First-principles data

Formula, Space group, Case, Functional, Remark, Result, measured
Sn2C3Si3, R3m, -, DFT (PBE), -, electronic DOS in a window of about ±0.2 eV centered on the Fermi energy 0.202 states/eV per atom, -
ReWS4, Pm, +3% uniaxial strain along [100], rSCAN, -, electronic DOS in a window of about ±0.2 eV centered on the Fermi energy 0.433 states/eV per atom, -
MoTiLa₂N₄, P-6m2, -, DFT (PBE), -, electronic DOS in a window of about ±0.2 eV centered on the Fermi energy 0.262 states/eV per atom, -
SnIn₃Cu₂Au₂, Pmm2, +1% biaxial strain in the (001) plane, optB88-vdW, -, electronic DOS in a window of about ±0.2 eV centered on the Fermi energy 0.341 states/eV per atom, -
Pd₂Si, Fm-3m, +1% biaxial strain in the (001) plane, DFT (LDA), -, electronic DOS in a window of about ±0.2 eV centered on the Fermi energy 0.485 states/eV per atom; mean Fermi speed 6.407 10⁵ m/s, -
CdAu₂Pt₄Li, Pmmm, -, DFT (PBE), -, electronic DOS in a window of about ±0.2 eV centered on the Fermi energy 0.485 states/eV per atom; isotropic shear modulus μ (Hill approximation) 41.50 GPa; Young's modulus (Voigt–Reuss–Hill average) 114.2 GPa, -
TlZnGd, P6₃/mmc, -0.8% biaxial strain in the (0001) plane, PBE+U, doubtful, electronic DOS in a window of about ±0.2 eV centered on the Fermi energy 0.466 states/eV per atom; DOS spin polarization near E_F -13.72 %, -
Cu2ZrN2, P-3m1, -, DFT (LDA), doubtful, electronic DOS in a window of about ±0.2 eV centered on the Fermi energy 0.019 states/eV per atom, -
Ni₂Co₂GeSi₃, Pm, -1.5% biaxial strain in the (001) plane, vdW-DF, -, electronic DOS in a window of about ±0.2 eV centered on the Fermi energy 0.408 states/eV per atom; strain energy per atom 4.869 meV atom⁻¹; ⟨σ_∥⟩ (tension positive) -4.086 GPa, -
Al₂In, I4/mmm, at 12 GPa, DFT (LDA), -, electronic DOS in a window of about ±0.2 eV centered on the Fermi energy 0.384 states/eV per atom, -
AuCuSn2, Pmma, -, DFT (r2SCAN), -, electronic DOS in a window of about ±0.2 eV centered on the Fermi energy 0.332 states/eV per atom, -
PtTe₂, P-3m1, +2% biaxial strain in the (10-10) plane, r²SCAN+rVV10, -, electronic DOS in a window of about ±0.2 eV centered on the Fermi energy 0.400 states/eV per atom, -
Sn₂VS₆, P-3m1, -, LDA (VWN), -, electronic DOS in a window of about ±0.2 eV centered on the Fermi energy 0.325 states/eV per atom; DOS spin polarization near E_F 82.95 %; largest local magnetic moment (spin contribution) 1.066 μB, -
MoWN, P2/m, +3% shear strain between [010] and [100], WC, -, electronic DOS in a window of about ±0.2 eV centered on the Fermi energy 0.558 states/eV per atom; strain energy per atom 3.484 meV atom⁻¹; σ_shear 3.145 GPa, -
Cr3AlB4, Pmmm, -1.5% uniaxial strain along [010], DFT (PBEsol), -, electronic DOS in a window of about ±0.2 eV centered on the Fermi energy 0.479 states/eV per atom; strain energy per atom 3.210 meV atom⁻¹; uniaxial stress σ (positive in tension) -7.960 GPa, -
NiPtFe₂, Pmmm, -, DFT (LDA), -, electronic DOS in a window of about ±0.2 eV centered on the Fermi energy 0.794 states/eV per atom; mean Fermi speed 3.256 10⁵ m/s; DOS spin polarization near E_F -15.74 %; largest local magnetic moment (spin contribution) 2.534 μB, -
C15 TaV2, Fd-3m, -, DFT (PBE), -, electronic DOS in a window of about ±0.2 eV centered on the Fermi energy 1.349 states/eV per atom; isotropic shear modulus μ (Hill approximation) 38.00 GPa; Young's modulus (Voigt–Reuss–Hill average) 107.1 GPa; c11 257.9 GPa; c12 166.3 GPa; c44 33.53 GPa, "shear modulus 47.8 GPa (10 K, resonant ultrasound spectroscopy); TaV2 (alloy, Im-3m): Young's modulus 143.8 GPa (295 K, resonant ultrasound spectroscopy)"
TaNbCN, P3m1, -, DFT (PBE), -, electronic DOS in a window of about ±0.2 eV centered on the Fermi energy 0.615 states/eV per atom; mean Fermi speed 3.739 10⁵ m/s, -
Sn₄Cu₃Au, P2/m, -, PBEsol+D3, -, electronic DOS in a window of about ±0.2 eV centered on the Fermi energy 0.345 states/eV per atom, -
LiCaAgAl, F-43m, at 5 GPa, DFT (PBE), -, electronic DOS in a window of about ±0.2 eV centered on the Fermi energy 0.544 states/eV per atom; mean Fermi speed 4.691 10⁵ m/s, -
AlOs₂Ta, Fm-3m, on the lattice of VOs2Al, r²SCAN+rVV10, -, electronic DOS in a window of about ±0.2 eV centered on the Fermi energy 0.042 states/eV per atom, -
MnMg, Pm-3m, -, WC, not the ground state, electronic DOS in a window of about ±0.2 eV centered on the Fermi energy 0.671 states/eV per atom; mean Fermi speed 2.735 10⁵ m/s; DOS spin polarization near E_F -24.81 %; largest local magnetic moment (spin contribution) 2.919 μB, -
FeNi, C2/m, +0.8% uniaxial strain along [001], DFT (PBE), -, electronic DOS in a window of about ±0.2 eV centered on the Fermi energy 0.872 states/eV per atom; mean Fermi speed 3.023 10⁵ m/s; DOS spin polarization near E_F -63.13 %; largest local magnetic moment (spin contribution) 2.631 μB; strain energy per atom 0.498 meV atom⁻¹; uniaxial stress σ (positive in tension) 1.881 GPa, "unstrained FeNi (alloy, Fm-3m): ordered moment 2.6 μB (for Fe, neutron diffuse scattering)"
HfReS2Se2, P-6m2, +1.2% biaxial strain in the (0001) plane, DFT (LDA), -, electronic DOS in a window of about ±0.2 eV centered on the Fermi energy 0.428 states/eV per atom, -